PBEsol + spin-orbit coupling gives Pd2PtAg (space group Cmmm, no. 65) a resistivity at 300 K (a) of 10 μΩ cm, a resistivity at 300 K (b) of 12 μΩ cm and a resistivity at 300 K (c) of 7.9 μΩ cm.

r²SCAN predicts that B33 HfNi (space group Cmcm) has a resistivity at 300 K (a) of 21 μΩ cm, a resistivity at 300 K (b) of 30 μΩ cm and a resistivity at 300 K (c) of 29 μΩ cm.

r²SCAN predicts that YZnSn (space group P63/mmc, no. 194) has a resistivity at 300 K (a) of 26 μΩ cm and a resistivity at 300 K (c) of 61 μΩ cm.

PBEsol + spin-orbit coupling predicts that Ag3Sn (space group I4/mmm, no. 139) has a resistivity at 300 K (a) of 8.8 μΩ cm and a resistivity at 300 K (c) of 12 μΩ cm. In the lab, Ag3Sn (Cu3Ti type (oP8), Pmmn) shows a resistivity of 12.5 μΩ cm.

r²SCAN predicts that L10 PtZn (space group P4/mmm, no. 123) has a resistivity at 300 K (a) of 3.7 μΩ cm and a resistivity at 300 K (c) of 2.5 μΩ cm.

PBEsol + spin-orbit coupling gives HP-LaPtSn a resistivity at 300 K (a) of 77 μΩ cm and a resistivity at 300 K (c) of 33 μΩ cm.

PBEsol predicts that Co5Ni (space group P-62m) has a resistivity at 300 K (a) of 2.2 μΩ cm and a resistivity at 300 K (c) of 3.7 μΩ cm.

r²SCAN gives SmCuSb2 (space group P4/nmm, no. 129) a resistivity at 300 K (a) of 15 μΩ cm and a resistivity at 300 K (c) of 130 μΩ cm.

r²SCAN predicts that Sn4As3 (space group R-3m, no. 166) has a resistivity at 300 K (a) of 19 μΩ cm and a resistivity at 300 K (c) of 41 μΩ cm. As measured, it has a resistivity of 34 μΩ cm (single crystal, in the basal plane, 300 K, four-probe).

PBEsol + spin-orbit coupling gives BaNiSn3 (space group I4mm) a resistivity at 300 K (a) of 18 μΩ cm and a resistivity at 300 K (c) of 25 μΩ cm.

r²SCAN predicts that SrAu2 (space group Imma) has a resistivity at 300 K (a) of 12 μΩ cm, a resistivity at 300 K (b) of 25 μΩ cm and a resistivity at 300 K (c) of 15 μΩ cm.

r²SCAN gives Mg4RuIrGe2 (space group P-6m2, no. 187) a resistivity at 300 K (a) of 22 μΩ cm and a resistivity at 300 K (c) of 97 μΩ cm.

PBEsol + spin-orbit coupling predicts that CdI2-type NiTe2 has a resistivity at 300 K (a) of 18 μΩ cm and a resistivity at 300 K (c) of 20 μΩ cm.

r²SCAN predicts that MgAl2Si2 (space group P-3m1, no. 164) has a resistivity at 300 K (a) of 79 μΩ cm and a resistivity at 300 K (c) of 62 μΩ cm.

PBEsol gives Mn2Au (space group I4/mmm, no. 139) a resistivity at 300 K (a) of 13 μΩ cm and a resistivity at 300 K (c) of 68 μΩ cm. When it is measured, the resistivity is 16 μΩ cm (tetragonal I4/mmm, single crystal, in the basal plane, 300 K, four-point resistivity).

r²SCAN gives IrTe2 (space group P-3m1) a resistivity at 300 K (a) of 38 μΩ cm and a resistivity at 300 K (c) of 78 μΩ cm. Experiment gives IrTe2 (C2/m) a resistivity of 120 μΩ cm (polycrystal, 300 K, PPMS resistivity).

r²SCAN predicts that In (space group I4/mmm, no. 139) has a resistivity at 300 K (a) of 10 μΩ cm and a resistivity at 300 K (c) of 10 μΩ cm. In the lab, it shows a resistivity of 8.33 μΩ cm (in the basal plane, 298 K) and a resistivity of 8 μΩ cm (tetragonal, single crystal, along c, 298 K).

r²SCAN gives Sc4InS2 (space group Cmcm) a resistivity at 300 K (a) of 43 μΩ cm, a resistivity at 300 K (b) of 62 μΩ cm and a resistivity at 300 K (c) of 130 μΩ cm.

PBEsol + spin-orbit coupling gives TaSi2 (space group I4/mmm) a resistivity at 300 K (a) of 9.1 μΩ cm and a resistivity at 300 K (c) of 12 μΩ cm. As measured, TaSi2 (CrSi2 type, P6222) has a resistivity of 40.1 μΩ cm (single crystal, in the basal plane, 298 K). As measured, TaSi2 (P6222) has a resistivity of 20.2 μΩ cm (single crystal, along c, 293 K).

PBEsol gives Co4Pd3 (space group I4/mmm, no. 139) a resistivity at 300 K (a) of 3.3 μΩ cm and a resistivity at 300 K (c) of 4.2 μΩ cm.

r²SCAN predicts that Ti5CN4 (space group R-3m, no. 166) has a resistivity at 300 K (a) of 19 μΩ cm and a resistivity at 300 K (c) of 20 μΩ cm.

r²SCAN gives SrMgPd (space group Pnma, no. 62) a resistivity at 300 K (a) of 13 μΩ cm, a resistivity at 300 K (b) of 11 μΩ cm and a resistivity at 300 K (c) of 18 μΩ cm.

r²SCAN predicts that PrRu2Ge2 (space group I4/mmm, no. 139) has a resistivity at 300 K (a) of 24 μΩ cm and a resistivity at 300 K (c) of 10 μΩ cm.

PBEsol + spin-orbit coupling predicts that ScPtGe (space group Pnma, no. 62) has a resistivity at 300 K (a) of 50 μΩ cm, a resistivity at 300 K (b) of 26 μΩ cm and a resistivity at 300 K (c) of 59 μΩ cm.

PBEsol + spin-orbit coupling gives La5BiTe4 (space group I4/mmm, no. 139) a resistivity at 300 K (a) of 26 μΩ cm and a resistivity at 300 K (c) of 31 μΩ cm.

r²SCAN gives Pr2Ni2Sn (space group Immm, no. 71) a resistivity at 300 K (a) of 45 μΩ cm, a resistivity at 300 K (b) of 66 μΩ cm and a resistivity at 300 K (c) of 64 μΩ cm.

r²SCAN predicts that TiPdPtAu (space group I-4m2) has a resistivity at 300 K (a) of 13 μΩ cm and a resistivity at 300 K (c) of 7.4 μΩ cm.

r²SCAN gives LaPtGa6 (space group P4/mmm, no. 123) a resistivity at 300 K (a) of 18 μΩ cm and a resistivity at 300 K (c) of 37 μΩ cm.

r²SCAN gives ZrRh4Zn2Al (space group P4/mmm, no. 123) a resistivity at 300 K (a) of 9.3 μΩ cm and a resistivity at 300 K (c) of 7.8 μΩ cm.

r²SCAN predicts that TaRh3Al2 (space group P4/mmm, no. 123) has a resistivity at 300 K (a) of 8.8 μΩ cm and a resistivity at 300 K (c) of 7.7 μΩ cm.

r²SCAN predicts that SmIrIn2 (space group Cmcm, no. 63) has a resistivity at 300 K (a) of 34 μΩ cm, a resistivity at 300 K (b) of 45 μΩ cm and a resistivity at 300 K (c) of 30 μΩ cm.

PBEsol predicts that ScFe6Sn6 (space group P6/mmm) has a resistivity at 300 K (a) of 150 μΩ cm and a resistivity at 300 K (c) of 140 μΩ cm.